Calculated properties

Compound  Space group  Theory  Theoretical band gap [eV]  experimental value
Lu2Fe2Ge2C  C2/m  r²SCAN  0.00  -
Na3Ag3P2  R-3m  r²SCAN+rVV10  0.50  -
PdK2BrF3  Amm2  HSE06  2.57  -
ordered Hf0.5Zr0.5Se0.5S2.5  Pm  r²SCAN+rVV10  1.00  -
Zn14As2S17  Cm  HSE06  2.77  -
LuCsF4  P2_1/c  r²SCAN  6.23  -
ordered Ga0.5Al0.5  P4/mmm  r²SCAN  0.00  -
ε-gallium(II) selenide  -  DD-RSH-CAM with spin-orbit coupling  2.23  band gap = 2.03 eV (300 K, quoted from Bube 1960)
calcium imide  I4mm  HSE06  3.52  -
NaReN2  P-6m2  HSE06  0.69  -
InKC2O6  C2/c  HSE06  1.09  -
IrSnSe  P2_1/c  HSE06  0.92  -
tellurium(II) iodide  C2/m  HSE06  0.75  -
lithium tetrahydroborate  F-43m  HSE06  7.95  -
Nb3YO6  P-62m  PBE  1.21  -
H2B2P2O7  P2_12_12  HSE06  8.25  -
PdCs2P2  Cmcm  HSE06  1.50  -
Lu3LiO4  Pm-3m  r²SCAN  0.00  -
RbInClF3  Cmcm  HSE06  5.33  -
Pt2Sr2SiP  P-6m2  r²SCAN  0.00  -
Pt2Bi3Te  P3m1  r²SCAN  0.00  -
K3LuAs2O8  P-3m1  r²SCAN  4.58  -
AlSe2H  Pma2  HSE06  3.84  -
MoP2Se2  P3m1  HSE06  1.18  -